Computed values

ordered PtPdGe₀.₅Si₁.₅ (Pm) (-1% biaxial strain in the (001) plane) was studied in PET-OMAD-S (machine-learned potential), where its atomic volume equals 14.9 A^3/atom. A 2D slab of ordered WSe₁.₅Te₀.₅ was studied in HSE06@PBE, where its theoretical minimum vertical band gap equals 1.888 eV. ordered Sn₀.₅Ge₀.₅STe (Pm) was studied in PBE+D3(BJ), where its a equals 5.910 angstrom, its lattice parameter b equals 3.825 angstrom, its lattice parameter c equals 6.698 angstrom, its theoretical density equals 5.644 g/cc, its average nearest-neighbour interatomic distance equals 2.659 angstrom and its β (conventional cell) equals 97.14 deg. Ni₈CN (Fm-3m) was studied in DFT-HSE06, where its theoretical band gap equals 0.00 eV. Within DFT-PBE, Y4SbO4Cl (P2/m) is found to have an atomic volume of 18.5 A^3/atom. MoCrN₂ (Cm) was studied in DFT-PBE, where its theoretical band gap equals 0.00 eV. Within AM05, Sn2Ge3SiN8 (C2/m) is found to have a mh* (harmonic average over directions) of 0.709 mₑ. Within DFT-PBEsol, GaScYN₃ (P3m1) is found to have an atomic volume of 11.6 A^3/atom. Within DFT-PBE, RhRu₅ (Pmm2) (+3% uniaxial strain along [100]) is found to have an a of 2.804 angstrom, a lattice parameter b of 12.81 angstrom, a lattice parameter c of 4.683 angstrom, a theoretical density of 12.01 g/cc, an average nearest-neighbour interatomic distance of 2.642 angstrom and a min. Ru–1NN distance of 2.630 angstrom. Within PBE+D3(BJ), ordered W₀.₅Mo₀.₅SSe (Cm) (+0.5% biaxial strain in the (100) plane) is found to have a maximum distance from Mo to its first-shell neighbors of 2.532 angstrom and a relative change in the (100) interplanar spacing of -0.186 %. Within DFT (LDA), SnBi₂PbO₆ (R3) (+2% biaxial strain in the (10-10) plane, other dimensions held) is found to have a mh* (harmonic average over directions) of 1.349 mₑ and a mean in-plane stress (negative in compression) of 3.254 GPa. When MgSb2O6 (P42/mnm) is measured, the optical gap is 4.05 eV (the middle of three measurements from 3.86 to 4.3 eV, at an unstated temperature). Within HSEsol, MgSb2O6 (P42/mnm) is found to have a theoretical minimum vertical band gap of 2.894 eV.